First-principles data

Ga2SSe2 in Cc, monoclinic, neutral V_S, simulation box of 30 atoms; B3LYP; calculated largest energy gap near the Fermi level 2.774 eV; calculated HOMO-LUMO gap 2.774 eV
ordered Mg1.5Zn0.5SiO4 in R-3m, rhombohedral, N_O (3-fold site), 1-in-16 replacement; PBEsol; calculated largest energy gap near the Fermi level 2.656 eV; calculated HOMO-LUMO gap 0.000 eV
Hg3Cs2Se4 in C2/m, monoclinic; GW (G₀W₀@PBE); calculated largest energy gap near the Fermi level 1.946 eV; calculated HOMO-LUMO gap 1.946 eV; vs experimental value: Hg3Cs2Se4 (Ibam): band gap 2.6 eV
AcKCl4 in P4/mmm, tetragonal, neutral K_Ac, simulation box of 24 atoms; HSE06; calculated largest energy gap near the Fermi level 6.007 eV; calculated HOMO-LUMO gap 0.000 eV
wurtzite indium monophosphide, Ge_P, 1-in-18 replacement; PBEsol; calculated largest energy gap near the Fermi level 0.441 eV; calculated HOMO-LUMO gap 0.000 eV; vs experimental value: InP (P63mc): band gap 1.42 eV (nanostructure, 300 K, photoluminescence)
wolframite-type ScNbO4 in P2/c, Al substituting for Sc, 1 in 4; PBEsol; calculated largest energy gap near the Fermi level 3.488 eV; calculated HOMO-LUMO gap 3.488 eV; vs experimental value: undoped ScNbO4 (monoclinic wolframite-type, P2/c): band gap 4.8 eV (powder, UV-vis diffuse reflectance)
MgCd3SeTe3 in R3m, neutral Se-on-Te antisite (site 1 of 3), 32-atom cell; HSE06; calculated largest energy gap near the Fermi level 1.536 eV; calculated HOMO-LUMO gap 1.536 eV
TiSn2O4 in P42/mbc, tetragonal, Au_Sn, 1-in-8 replacement; optPBE-vdW; calculated largest energy gap near the Fermi level 1.056 eV; calculated HOMO-LUMO gap 0.000 eV; vs experimental value: undoped TiSn2O4 (P42/mbc): band gap 1.5 eV (powder, surface photovoltage spectroscopy)
Al4Ga4NP7 in P1, triclinic, Pb_Ga (site 3 of 4), 1-in-8 replacement; PBEsol (remark: doubtful: it relaxed to a cell whose proportions differ from the given one's by over 8%); calculated largest energy gap near the Fermi level 0.540 eV; calculated HOMO-LUMO gap 0.000 eV
manganous oxide in R-3m, rhombohedral, neutral V_Mn, (0001)-oriented, in-plane biaxial strain of -3.6%, supercell size 28 atoms; PBEsol (remark: doubtful); calculated largest energy gap near the Fermi level 0.537 eV; vs experimental value: undoped MnO (Fm-3m): band gap 3.6 eV
AlFeLa2O6 in I4/m, tetragonal; SCAN0 (remark: not the ground state); calculated largest energy gap near the Fermi level 4.975 eV; calculated HOMO-LUMO gap 4.975 eV; maximum atom-resolved spin moment 4.277 μ_B
Zn5HgS6 in P3m1, trigonal, neutral V_Zn (site 1 of 5), simulation box of 36 atoms; MS1; calculated largest energy gap near the Fermi level 1.415 eV; calculated HOMO-LUMO gap 0.000 eV